DFT (PBEsol) gives AuCuIn2O4 (C2/m) (-0.8% uniaxial strain along [100]) (remark: doubtful: the gap is so narrow that the bands may be inverted) a hole mass (harmonic mean over directions) of 1.056 m_e.
DFT-LDA gives ordered CdSe$_{0.5}$Te$_{0.5}$ (P4/mmm, No. 123) (pressure: 1.5 GPa) an elastic constant C13 of 41.55 GPa, an elastic constant C33 of 141.5 GPa, an elastic constant C44 of 22.91 GPa, a Poisson's ratio (Hill average) of 0.315, a longitudinal speed of sound in a polycrystal of 3.955 km/s and a transverse speed of sound in a polycrystal of 2.056 km/s.
MACE-MPA-0 (machine-learned potential) predicts that HfO$_6$Pb$_2$Ti (Pmm2, No. 25) (under uniaxial strain of +1.5% in the [010] direction) has an energy relative to the unstrained cell of 1.647 meV/atom and a uniaxial stress, positive in tension of 2.531 GPa.
DFT-LDA gives Cs$_2$F$_6$Pd (Fm$\bar{3}$m, No. 225) a hole mass (harmonic mean over directions) of 3.685 m_e.
DFT (PBEsol) predicts that BaCCd$_2$Se (P3m1, No. 156) ((0001)-plane biaxial strain: +1%) (remark: doubtful: the gap is so narrow that the bands may be crossed or inverted) has a calculated smallest direct gap of 0.042 eV.
DFT (PBEsol) gives Au$_5$Sr (P6/mmm, No. 191) an energy of formation of -0.44 eV/atom.
DFT-LDA predicts that ordered Ta$_{0.5}$Nb$_{0.5}$N (C2, No. 5) has a calculated band gap of 0.00 eV.
DFT (PBEsol) predicts that BiAlPd$_{2}$Fe$_{4}$ (R3m) has a volume of 14.2 Å³/atom.
rev-vdW-DF2 predicts that MoNbSSe$_3$ (P3m1, No. 156) has a lattice constant a of 3.338 Å, a lattice constant c of 12.73 Å, a density of 6.186 g/cm³, a mean distance to the nearest neighbour of 2.532 Å, a shortest distance from Mo to its first shell of neighbours of 2.439 Å and a longest distance from Mo to its first shell of neighbours of 2.557 Å.
DFT (PBE) predicts that ordered Hf$_{0.25}$Zr$_{0.75}$N (Cmmm, No. 65) has a density of states within about 0.2 eV of the Fermi level of 0.334 states/eV per atom.
PW91 predicts that ZrTaC2 (P4/mmm) has a density of states within about 0.2 eV of the Fermi level of 0.288 states/eV per atom and a mean Fermi velocity of 7.451 10⁵ m/s.
MACE-MPA-0 (machine-learned potential) gives HfN$_3$VZr (I4mm, No. 107) a bulk modulus of 250 GPa.
PBE+D3(BJ) predicts that HfPd$_2$Se$_2$Te$_4$ (P3m1, No. 156) ((0001)-plane biaxial strain: -0.8%) has a density of states within about 0.2 eV of the Fermi level of 0.486 states/eV per atom, an energy relative to the unstrained cell of 1.137 meV/atom and a mean in-plane stress, positive in tension of -0.924 GPa.
DFT (PBE) predicts that ScBiFe2O6 (R3) has an energy of formation of -1.78 eV/atom.
SevenNet-l3i5 (machine-learned potential) predicts that Ge$_2$HfO$_8$Si (Pmmm, No. 47) has an energy of formation of -2.20 eV/atom.
DFT (PBE) gives TeO2 (P43212) (+1.6% biaxial strain in the (001) plane) (remark: without LO-TO splitting) a top optical phonon of 727 cm-1. Experimentally, unstrained TeO2 (alpha-TeO2 tetragonal, P41212) has a highest zone-centre phonon of 784 cm⁻¹ (single crystal, polarized Raman).
PBE+D3(BJ) predicts that Bi$_2$Sb$_4$Se$_2$Te$_7$ (Cm, No. 8) ((100)-plane biaxial strain: +3%) has an energy relative to the unstrained cell of 11.71 meV/atom and a mean in-plane stress, positive in tension of 1.817 GPa.
r2SCAN+rVV10 predicts that Co$_3$Mn (P4/mmm, No. 123) has a net moment of 2.23 μB/atom. In the lab, Co0.75Mn0.25 (alloy, Fm-3m) shows a saturation moment per atom of 0.5 μB (magnetisation).
DFT (PBE) gives HfGe3O8 (Cmmm) a mean electron mass of 0.27 m_e.
DFT (PBEsol) predicts that CoNi$_3$Si$_8$ (Cmmm, No. 65) has a lattice constant a of 7.570 Å, a lattice constant b of 10.70 Å, a lattice constant c of 3.789 Å, a density of 4.976 g/cm³, a mean distance to the nearest neighbour of 2.301 Å and a shortest distance from Ni to its first shell of neighbours of 2.312 Å.
DFT-LDA predicts that Co$_6$NbV (P4/mmm, No. 123) has a volume of 10.7 Å³/atom.
DFT-LDA predicts that O$_4$Sn$_3$Zn (Cm, No. 8) (remark: doubtful) has a hole mass (harmonic mean over directions) of 3.756 m_e.
DFT (PBEsol) predicts that an ultrathin sheet of Se$_8$SnTi$_3$ (biaxially strained in plane by +1%) has a mean distance to the nearest neighbour of 2.567 Å, a height between the outermost atoms of 3.085 Å, a shortest distance from Ti to its first shell of neighbours of 2.554 Å and a longest distance from Ti to its first shell of neighbours of 2.567 Å.
DFT-LDA predicts that GeO$_3$Zr (Amm2, No. 38) has a volume of 13.6 Å³/atom.